Calculated properties

r2SCAN+rVV10 run on MnBiTe₃ (C2/m) (remark: doubtful: it includes the strain energy of another functional's geometry) finished: formation energy from the elements = -0.2 eV/atom
DFT-PBE run on ScYLu2O6 (R32), at 3 GPa finished: atomic volume = 14 Å³ per atom
DFT (LDA) run on TiC (P6₃/mmc) finished: formation energy from the elements = -0.7 eV/atom; vs experiment: TiC (Fm-3m): formation enthalpy = -184.1 kJ/mol, or -0.954 eV/atom (298.15 K, oxygen bomb calorimetry)
PBE+D3(BJ) run on Mg₂AsCl (P3m1), +2.4% biaxial strain parallel to (0001) finished: min. optical phonon freq. at Γ (imag. as negative) = 90.07 cm^-1
DFT-r2SCAN run on α-quartz BeF2 (P3121), +2.25% shear strain between [11-20] and [0001] finished: conduction-band effective mass = 0.64 m_0
SevenNet-l3i5 (machine-learned potential) run on Hf₂N (P4₂/mnm) finished: atomic volume = 16 Å³ per atom
HSE06@PBE run on cubic RuO₄, at a pressure of 2 GPa finished: calculated Eg = 3.6 eV
DFT-r2SCAN run on AlBSb₂ (R3m), +2.25% biaxial strain parallel to (0001) finished: atomic volume = 25 Å³ per atom
DFT-PBEsol run on BaSr₂Ti₃O₉ (P3̄m1) finished: bulk modulus B0 = 184 GPa
DFT-PBEsol run on GeSb₂Se₄ (I4̄m2) finished: length of lattice vector a = 5.649 angstrom, unit-cell parameter c = 11.14 angstrom, crystal density = 5.903 g cm⁻³, average nearest-neighbour interatomic distance = 2.791 angstrom
DFT (LDA) run on YFe₆Ga₆ (Immm), in the unit cell of HfFe₆Ga₆ finished: total magnetic moment per atom = 0.7 Bohr magnetons per atom; vs experiment: unstrained YFe6Ga6 (alloy, I4/mmm): saturation moment per atom = 0.6615 μB (magnetization)
PET-MAD-S 1.6 (machine-learned potential) run on GaAlP2 (Cm) finished: atomic volume = 20 Å³ per atom
DFT-r2SCAN run on Li₄SbNbO₆ (C2) finished: calculated minimum direct band gap = 2.611 eV
DFT (LDA) run on Hg₁₁Ga₄P₄Cl₁₆ (C2/m), uniaxial strain ε = -1% along [001] finished: calculated Eg = 2.1 eV
MACE-MPA-0 (machine-learned potential) run on HfWSi₄ (Amm2) finished: bulk modulus B0 = 141 GPa
DFT-PBEsol run on double perovskite Ba₂MnWO₆ finished: atomic volume = 14 Å³ per atom
r2SCAN+D3(BJ) run on CuZnO₂ (P3m1) finished: DOS within ~0.2 eV of EF = 0.633 states/eV per atom, average vF = 2.257 10⁵ m/s
DFT-r2SCAN run on HfN (P6₃/mmc), uniaxial strain ε = +1.2% along [0001] finished: DOS within ~0.2 eV of EF = 0.261 states/eV per atom, strain energy per atom = 2.795 meV per atom, applied uniaxial stress (σ > 0 for tension) = 6.577 GPa
PBE+rVV10L run on RuZrMo₄N₆ (P3m1), uniaxial [11̄00] strain of +2%, laterally clamped finished: DOS within ~0.4 eV of EF = 0.559 states/eV per atom
MACE-MPA-0+D3(BJ) (machine-learned potential) run on LuGaO₃ (P6₃/mmc), uniaxial [11̄00] strain of -3.6%, laterally clamped (remark: without LO-TO splitting) finished: ω_max(Γ) = 705 cm^-1
DFT-PBEsol run on TaTiO₄ (P4̄2₁m), in the unit cell of TaNbO₄ (remark: doubtful) finished: DOS within ~0.4 eV of EF = 0.457 states/eV per atom, spin polarization near the Fermi level = 15.51 %
DFT-PBEsol run on CaPd₅ (P6/mmm), +2.25% shear, axes [112̄0] and [0001] finished: average nearest-neighbour interatomic distance = 2.700 angstrom, distance from palladium to the closest atom in its first coordination shell = 2.628 angstrom, longest Pd–neighbour distance in the first coordination sphere = 2.690 angstrom
MACE-MPA-0 (machine-learned potential) run on Ag₃AsO₃ (R3c) finished: formation energy from the elements = -0.6 eV/atom
DFT-PBE run on TaCrMoC₃ (P3m1) finished: atomic volume = 10 Å³ per atom